First-principles data

Q: What does PBEsol give for GaAlN2 (space group #156)?
A: The a-axis length is 3.147 Å, the c-axis lattice parameter is 10.18 Å, the ρ is 4.744 g/cm³, the mean nearest-neighbour distance is 1.911 Å and the shortest interatomic distance is 1.898 Å.

Q: What does WC give for a (110)-oriented AlYSi surface (space group #63) (slab thickness = 7.4 Å)?
A: The DOS near E_F (about ±0.2 eV) is 0.577 states/eV per atom.

Q: What does PBE+D3(BJ) give for In2SeS (space group #164)?
A: The a-axis length is 3.946 Å and the c-axis lattice parameter is 16.39 Å.

Task: estimate the PBE+D3(BJ) result for InGaS2 (space group P-6m2).
Answer: a-axis length 3.735 Å and c-axis lattice parameter 15.76 Å

Task: estimate the optB88-vdW result for a neutral cadmium-on-lead antisite defect (Cd_Pb) (site 1 of 4) in CdPb4STe4 (space group #8) (relative to the pure elements, supercell of 30 atoms) (remark: doubtful: it includes the strain energy of another functional's geometry).
Answer: ΔE_f 0.39 eV

Task: estimate the PBEsol result for the (111) surface of Ti3Ag (space group Pm-3m) (11.7 Å film).
Answer: surface energy per unit area 1.90 J/m²

Q: What does MACE-MPA-0+D3(BJ) (machine-learned potential) give for Cu4InGaAl2O8 (space group P2/m)?
A: The transverse sound velocity v_t of the polycrystalline aggregate is 3.134 km/s and the elastic-constant Debye temperature T_D is 466.3 K.

Task: estimate the PBE result for a (100)-oriented NiPtSi2 surface (space group #31) (slab thickness = 7.0 Å).
Answer: mean nearest-neighbour distance 2.320 Å, separation of the film's two opposite outermost atomic planes 5.289 Å and shortest interatomic distance 2.245 Å

Q: What does PBEsol give for a neutral N interstitial in Ge3Si3N8 (space group Imm2) (28-atom cell, from the pure elements)?
A: The ΔE_f is 5.26 eV.

Task: estimate the HSEsol result for a free-standing 2D crystal of platinum(IV) sulfide (space group #164) (4-layer-thick film).
Answer: E_vac − E_CBM 4.89 eV

Q: What does PBE give for scandium(III) oxide (space group #167)?
A: The volume is 11.9 A^3/atom.
In the lab, Sc2O3 (Ia-3) shows a volume of 11.92 Å³/atom (diffraction).

Task: estimate the PBEsol result for a neutral missing tellurium atom (V_Te) in CdSnTe2 (space group #166) (28-atom host supercell).
Answer: mean outward displacement of first-shell atoms from the defect site -0.116 Å and maximum displacement of a host atom from its unrelaxed position 0.936 Å